At the r2SCAN, from the optical spectrum level, Hg₃S₂Ta (R3m) (wavelength: 633, thickness: 10) shows an intraband plasma energy ħω_p of 3.04 eV.
According to r2SCAN, harmonic, CuKSe (P6₃/mmc) (element: Cu) has a r2SCAN rms vibrational amplitude of Cu per Cartesian direction at 298 K of 0.115 Å.
At the r2SCAN level, Ca₂O₁₀Si₃Ti (P1̄) shows a ρ of 3.58 g/cm³, a decomposition energy (negative if stable) of 26 meV atom⁻¹ and an E_coh of 6.43 eV atom⁻¹.
According to r2SCAN+rVV10, BS (C2/m) has a ρ of 2.48 g/cm³, a decomposition energy (negative if stable) of -48 meV atom⁻¹ and an E_coh of 5.18 eV atom⁻¹.
At the GW (G0W0 from r2SCAN) level, K₄N₃P (R3) (start: r²SCAN) shows a calculated band gap Eg of 2.69 eV.
At the r2SCAN+rVV10 with independent particles and HSE06's gap, where absorption reaches 1 per μm level, CuI₂SbSr₂ (R3m) (remark: by direct transitions alone, 0.87 eV above the indirect gap) shows a photon energy at which the absorption coefficient reaches 1 μm⁻¹ of 1.95 eV.
According to HSE06, F₂HfK₂S₂ (Pbam) has a calculated band gap Eg of 2.85 eV.
At the r2SCAN level, Na4TeO5 (P-1) shows an ε∞ of 2.86, a frequency of the lowest-lying optical mode of 44 cm⁻¹, a highest Γ-point phonon frequency including LO–TO splitting of 706 cm⁻¹ and a dielectric factor 1/ε∞ − 1/ε0 in the Fröhlich coupling of 0.268.
At the r2SCAN, of the electrons alone level, BrFITl (P2₁/m) shows a birefringence δ of 0.562 and a real part of the refractive index of 2.110.
At the r2SCAN level, Rb3NaF4 (R-3m) (remark: without LO-TO splitting) shows a highest-frequency Γ mode without LO–TO splitting of 305 cm⁻¹.
At the r2SCAN level, InSbTeZn (R3m) shows an ε∞ of 10.75.
According to r2SCAN, IrNbNi₂ (Pmmn) (wavelength: 633, thickness: 10) has a C*ab of 3, a solar absorption efficiency of a flat surface of 38 %, a light transmittance τv for a 10-nm-thick layer of 11 % and a photon-energy span of the hyperbolic band of 0.00 eV.
According to Boltzmann equation in PET-MAD, on a structure that the potential relaxed and DFT didn't, AlO₃Sc (R3c) (temperature: 300) has a mean LTC at 300 K (phonon Boltzmann equation, machine-learned force field) of 14.48 W/m·K, a BTE-calculated κ_latt in the direction of easiest heat flow at 300 K (ML interatomic potential) of 15.12 W/m·K, a MLIP-BTE phonon thermal conductivity at 300 K, minimised over all directions of 13.21 W/m·K, a max/min LTC anisotropy at 300 K (MLIP-BTE) of 1.14, a κL,avg (300 K, isotopically pure, BTE, MLIP) of 14.49 W/m·K and a mean frequency-normalised phonon linewidth at 300 K from MLIP-based Boltzmann transport of 1.3 %.
At the r2SCAN level, AsNZr₂ (P6₃/mmc) shows a heat of formation of -1.54 eV atom⁻¹.
According to r2SCAN+rVV10, MgGa2S4 (P-3m1) has a mean atomic volume of 20.6 Å^3/atom. Measurements on MgGa2S4 (C2/c) find a volume of 20.81 Å³/atom (diffraction).
At the r2SCAN level, Ag₂Li (I4/mmm) shows a mean atomic volume of 16.2 Å^3/atom.
At the r2SCAN level, HgPbSr (P6₃/mmc) shows a total magnetic moment per atom of 0.00 μB per atom.
According to HSE06+D3, Pb3Sb2Se5Br2 (P-3m1) has a mean atomic volume of 28.3 Å^3/atom.
According to phonons alone in PBEsol, at 300 K, IrLi₂Pd (P6̄m2) has an electron mean free path at 300 K of 15.4 nm.
At the r2SCAN level, OsTi₃ (Pm3̄n) shows a total magnetic moment per atom of 0.00 μB per atom.
At the r2SCAN+rVV10 level, AuGe₂SbTe₄ (Cmmm) shows a solar absorption efficiency of a flat surface of 22 %, a plasmonic quality factor −ε1/ε2 at 633 nm of 0.85, a spectral reflectance at 633 nm of 79 %, a luminous transmittance in daylight (10 nm film) of 10 %, a difference in reflectivity between polarization directions at a wavelength of 633 nm of 2 points and an imaginary part of the interband dielectric function averaged over 800–2500 nm of 95.8.
At the PBEsol level, CN₂Zr₃ (P3̄m1) (wavelength: 800, thickness: 10) shows a CIE 1976 colour parameter b* of 25, a C*ab of 37, a solar absorption efficiency of a flat surface of 34 %, a luminous transmittance in daylight (10 nm film) of 72 %, a photon-energy span of the hyperbolic band of 0.00 eV and a difference in reflectivity between polarization directions at a wavelength of 800 nm of 2 points.
At the r2SCAN level, BaHPPt (P2₁3) (temperature: 300, carriers: holes, doping: 19) shows a longitudinal modulus used as AMSET input of 121 GPa.
According to isotropic Eliashberg theory in r2SCAN, perovskite CaH₃Pd has an isotropic Eliashberg Tc (r2SCAN) of 0.0 K.
According to r2SCAN, of the electrons alone, at long wavelengths, BLiO₂ (I4̄2m) has a birefringence δ of 0.076 and a real part of the refractive index of 1.416.
According to r2SCAN, KLiPtS₃ (Cmcm) has a mean atomic volume of 19.9 Å^3/atom.
According to HSE06, MgO₃Zn₂ (P3̄m1) has a calculated band gap Eg of 3.74 eV. In experiments on MgO3Zn2 (alloy, P63mc), the band gap is 3.99 eV (film, optical transmission).
At the r2SCAN+D4 level, Br₃Cl (Pma2) shows a calculated band gap Eg of 1.93 eV.
At the r2SCAN+rVV10 level, AsNbZr (I4/mmm) shows a heat of formation of -0.98 eV atom⁻¹.
According to PBEsol, Hf₂Se (P6₃/mmc) has a bulk resistivity at room temperature of 56.5 micro-ohm cm.
According to phonons alone in PBEsol, at 300 K, Ag₂LaSi₂ (I4/mmm) has an electron mean free path at 300 K of 16.2 nm.
At the G0W0 with spin-orbit coupling level, O₃PbTe (P2₁/c) shows a calculated band gap Eg of 3.65 eV.